Sb (No. 65) | TPSS | average volume per atom 29.6 Å3/atom; vs experiment: Sb (R-3m): volume = 30.21 Å³/atom (299 K, diffraction)
Fe2NiCu (No. 8) | EAM (force field) | average volume per atom 11.7 Å3/atom
PtNi3GeSi3 (Pm), +3% uniaxial strain along [001] | DFT-r2SCAN | average volume per atom 13.2 Å3/atom
Co4GeP (No. 187) | SevenNet-0 (machine-learned potential) | average volume per atom 11.1 Å3/atom
In2Al2AsSb3 (No. 25) | PET-OMAD-S (machine-learned potential) | average volume per atom 30.0 Å3/atom
HgMnS2 (No. 8), -1.6% (001) biaxial strain | MACE-MPA-0 (machine-learned potential) | average volume per atom 24.2 Å3/atom
PX-phase PbTiO3, +1% (110) biaxial strain | DFT-PBEsol | average volume per atom 14.7 Å3/atom; vs experiment: unstrained PbTiO3 (I4/m): volume = 14.65 Å³/atom (293 K, diffraction)
Cd4GeS3Te2 (No. 107) | DFT (LDA) | average volume per atom 23.0 Å3/atom